## orthorhombic zirconium titanate (ZrTiO4) (space group Pmn2_1, orthorhombic), (100) surface plane, 3.9 Å film
DFT-HSE06 results
computed smallest direct gap: 5.906 eV
observed: bulk ZrTiO4 (alloy, Pbcn): band gap 3.65 eV (diffuse reflectance at room temperature)

## orthorhombic SrMgO2 (space group Pnma, orthorhombic)
DFT-PBEsol results
computed smallest direct gap: 3.060 eV

## rhombohedral InAlPSb (space group R3m, rhombohedral), (11-20) surface plane, 8.5 Å film
DFT-PBE results
computed smallest direct gap: 1.165 eV

## VNiSi (space group F-43m), (110) surface, 7.7 Å film
AM05 results
remark: doubtful: the gap is so narrow that the bands may be crossed or inverted
computed smallest direct gap: 0.026 eV

## monoclinic InTeI (space group P2_1/c, monoclinic), 2D slab, 1 layer
PBE+D3(BJ) results
computed smallest direct gap: 1.990 eV

## 2H-tin(IV) sulfide, 2D slab, 1 layer
PBE0@PBE results
computed smallest direct gap: 3.394 eV
observed: bulk SnS2 (P-3m1): smallest direct gap 2.88 eV (optical measurement)

## CdBiS2Br (space group C2/m), (100) surface, 19.9 Å film
HSE06@PBE results
computed smallest direct gap: 1.704 eV

## HP3-silicon(IV) sulfide, (110) surface plane, 13.6 Å film
DFT-PBEsol results
computed smallest direct gap: 2.438 eV

## orthorhombic magnesium silicon nitride (space group Pna2_1, orthorhombic), (010) surface plane, 16.2 Å film
HSE06@PBE results
computed smallest direct gap: 4.511 eV
observed: MgSiN2 (Pna21): smallest direct gap 6.35 eV (film, optical transmittance)

## 4H-gallium(II) selenide, 2D slab, 1 layer
HSE06@PBE results
computed smallest direct gap: 3.002 eV
observed: GaSe (P63mc): band gap 3.0 eV (film, 2 layers, 77 K, scanning tunnelling spectroscopy)

## orthorhombic In4GaAs5 (space group Imm2, orthorhombic), (010) surface plane, 10.8 Å film
RPBE results
computed smallest direct gap: 0.632 eV
observed: In0.8Ga0.2As (alloy, zinc blende, F-43m): band gap 0.55 eV (film, 77 K, photoluminescence)

## cassiterite (stannic oxide), (110) surface plane, 10.2 Å film
DFT-PBE results
computed smallest direct gap: 0.752 eV
observed: SnO2 (P42/mnm): band gap 3.6 eV (n-type)